Calculated properties

compound & space group & case & functional & remark & result & experimental value \\
\hline
In2GaSe3 & - & two-dimensional crystal, uniaxial strain of -1% parallel to the shortest primitive vector & DFT-PBEsol & - & mean electron mass 0.17 m_e & - \\
GaSc4N5 & #87 & - & PET-MAD-S 1.6 (machine-learned potential) & - & elastic constant C44 161.4 GPa & - \\
PdAuAg6In4 & #8 & - & PET-OMat-S (machine-learned potential) & - & bulk modulus 79 GPa & - \\
Hf4CP4 & I4/mmm & - & PBE+rVV10L & doubtful: it includes the strain energy of another functional's geometry & energy of formation -0.49 eV/atom & - \\
K2H2OS & #6 & - & DFT-PBEsol & - & energy of formation -1.06 eV/atom & - \\
ε-TiH2 & #139 & -0.5% equibiaxial strain in (110) & DFT (LDA) & - & calculated band gap 0.00 eV & unstrained TiH2 (Fm-3m): band gap 0 eV (metallic, no gap) \\
delta2-MoN & - & - & MACE-MPA-0 (machine-learned potential) & - & volume 9.9 Å³/atom & MoN (P63mc): volume 10.01 Å³/atom (diffraction) \\
AgTe3 & #229 & +1.5% axial strain in the [111] direction & DFT (LDA) & - & volume 26.9 Å³/atom & unstrained AgTe3 (R3m): volume 28.44 Å³/atom (diffraction) \\
SnGe3Se4 & #6 & -2.4% axial strain in the [010] direction & rev-vdW-DF2 & - & hole mass (harmonic mean over directions) 0.323 m_e; energy relative to the unstrained cell 2.327 meV/atom; uniaxial stress, positive in tension -1.248 GPa & - \\
TaW2MoS8 & #187 & - & GFN1-xTB (tight binding) & - & lowest optical phonon at the zone centre (negative if imaginary) 12.98 cm⁻¹ & - \\
SnGeO2S2 & #65 & - & MACE-MPA-0 (machine-learned potential) & - & volume 16.3 Å³/atom & - \\
AlInN2 & #65 & - & PET-OMat-S (machine-learned potential) & - & energy of formation -0.33 eV/atom & - \\
CoGe & #166 & - & DFT-PBEsol & - & lattice constant a 2.791 Å; lattice constant c 10.97 Å; density 8.859 g/cm³; mean distance to the nearest neighbour 2.437 Å; shortest distance from Ge to its first shell of neighbours 2.437 Å; longest distance from Ge to its first shell of neighbours 2.437 Å & CoGe (Ni3Sn4 type, C2/m): density 8.24 g/cm³ (pycnometric) \\
zinc-blende SnC & F-43m & - & PBE0@PBE & - & calculated smallest direct gap 2.108 eV & - \\
Pb2TiSnO6 & Fm-3m & +2% uniaxial strain along [001] & CHGNet 0.3.0 (machine-learned potential) & - & energy relative to the unstrained cell 2.528 meV/atom; uniaxial stress, positive in tension 3.248 GPa & - \\
ErHf & #187 & - & r2SCAN+D3(BJ) & - & net moment 1.41 μB/atom & - \\
ScIn4AlN6 & #8 & under uniaxial strain of +2% in the [100] direction, other dimensions fixed & DFT-PBE & - & mean distance to the nearest neighbour 2.082 Å; shortest distance from Al to its first shell of neighbours 1.941 Å; longest distance from Al to its first shell of neighbours 2.011 Å & - \\
HgI & #216 & - & rSCAN & - & density of states within about 0.2 eV of the Fermi level 0.810 states/eV per atom; mean Fermi velocity 3.663 10⁵ m/s & - \\
Ag2InScO4 & #164 & under biaxial strain of +2% in the (0001) plane, other dimensions fixed & HSEsol & - & calculated band gap 2.08 eV & - \\
InGa3AlN5 & Cm & +1% uniaxial strain along [100] & DFT-PBE & - & longest distance from N to its first shell of neighbours 2.181 Å; mean transverse strain -0.197 % & - \\
YGaN2 & P3m1 & - & DFT-PBEsol & - & volume 14.6 Å³/atom & - \\
Ge2ZrO6 & #71 & - & DFT-HSE06 & - & calculated smallest direct gap 2.555 eV & - \\
TiS2 & - & two-dimensional crystal & DFT-r2SCAN & - & calculated band gap 0.27 eV & - \\
Pt3In5Al & #156 & -1% axial strain in the [0001] direction & DFT-PBEsol & - & volume 20.8 Å³/atom & - \\